DFT results

With r2SCAN, we obtain for a fergusonite GdNbO4(110) slab (4.8 Å thick layer) a calculated energy gap of 4.17 eV. In experiments on bulk GdNbO4 (monoclinic fergusonite, C2/c), the band gap is 4.93 eV (powder, UV-vis diffuse reflectance).

Calculations on a slab model of the (010) surface of BeSe2Zn (thickness ≈ 8 Å, indexed as {110} in the underlying cubic cell, Te substituted for the outermost Se) with r2SCAN yield an ionization potential (IP) of 4.83 eV.

Calculations on Pb4S3Se3Sn2 (No. 1) with PBEsol yield a calculated HOMO-LUMO gap of 0.198 eV and a calculated largest gap near EF of 0.201 eV.

Calculations on Sn2HfSiO6 (R3) with rVV10 yield a unit-cell parameter a of 5.167 Å and a lattice parameter c of 20.31 Å.

Calculations on an Al3Ca3Ge2Zn(10-10) slab (No. 189) (18.1 Å thick layer) with optB88-vdW yield a workfunction of 2.95 eV.

Calculations on a lead dopant on a germanium site in GeLaPd2Sb (No. 67) (1 out of 6) with PET-MAD-S 1.6 (machine-learned potential) yield an energy of substitution of 0.82 eV.

Calculations on BiCsSTe (No. 160) with MACE-MPA-0 (machine-learned potential) yield a bulk modulus B0 of 29 GPa.

Calculations on a titanium dopant on a vanadium site in MgO3V (No. 63) (1 out of 6) with r2SCAN yield an energy of substitution of -1.76 eV.

With HSE06, we obtain for the (10-10) surface of Cd6Se5Te (P31m) (6.5 Å film) an ionization potential (IP) of 6.25 eV.

Calculations on an iridium dopant on a ruthenium site in Ca2LaO6Ru (No. 148) (1 out of 4) with r2SCAN yield a strong-absorption onset (α = 10 μm⁻¹) of 2.254 eV, a reflectance at 589 nm of 22.58 %, an optical constant n at 589 nm of 2.774, an extinction coefficient at 589 nm of 0.299, an optical constant n at 193 nm of 2.257 and an extinction coefficient at 193 nm of 1.043.

With HSE06, we obtain for a silicon dopant on a tin site in A15 SnTa3 (1 out of 8) an energy of substitution of -0.78 eV.

With r2SCAN, we obtain for an InPt2Sr2(010) slab (No. 15) (8.9 Å thick layer) a mean nearest-neighbour (NN) spacing of 2.791 Å, a film thickness measured between the outermost atomic centers of 7.702 Å and a shortest nearest-neighbor distance of 2.645 Å.

With HSE06, we obtain for a neutral In-on-Ag antisite (5-fold site) in La2Ag3Zn4In (P-4m2) (30-atom cell) a density of states within about 0.4 eV of the Fermi energy of 0.553 states/eV per atom.

Calculations on BrCoSe (No. 2) with LDA yield a calculated largest gap near EF of 0.308 eV and a calculated HOMO-LUMO gap of 0.308 eV.

Calculations on the (11-20) surface of LaZnAsN (P63mc) (6.0 Å film) with r2SCAN yield a workfunction of 4.14 eV.

Calculations on a sheet of Al3B5N5P3 (Cm) (1 layer) with optB88-vdW yield a calculated minimum direct energy gap of 2.223 eV.

Calculations on a zircon-type CrO4Pr(110) slab (5.1 Å thick layer) with PBEsol+SOC yield a density of states within about 0.2 eV of the Fermi energy of 1.158 states/eV per atom, a largest atomic spin magnetic moment of 1.826 μ_B and a maximum absolute m_orb over all atomic sites of 1.257 μ_B.

With r2SCAN, we obtain for B2FeLaPt (No. 22) a bulk modulus B0 of 137 GPa.

With r2SCAN, we obtain for a Ba2CuNi(11-20) slab (No. 160) (4.3 Å thick layer) a workfunction of 2.45 eV.

Calculations on the (010) surface of Rh2B (Pnma) (5.7 Å film) with WC yield a calculated energy gap of 0.00 eV.

Calculations on a rhodium dopant on an aluminum site in chalcopyrite AgAlS2 (1 out of 8) with HSE06 yield a calculated HOMO-LUMO gap of 0.000 eV, a total spin moment ms of the cell of 2 μ_B and a largest atomic spin magnetic moment of 1.300 μ_B.

Calculations on B2Fe5Si (No. 140) with PBEsol+DMFT yield a long-time d-shell moment in the paramagnet (maximum over sites) of 1.142 μ_B and a largest instantaneous d-shell magnetic moment of 2.029 μ_B.

Calculations on CuPdSc2 (No. 225) with PBEsol yield a density of states within about 0.4 eV of the Fermi energy of 0.753 states/eV per atom.

With r2SCAN, we obtain for a Cu2Sn3(0001) slab (No. 167) (7.9 Å thick layer) a calculated energy gap of 0.00 eV.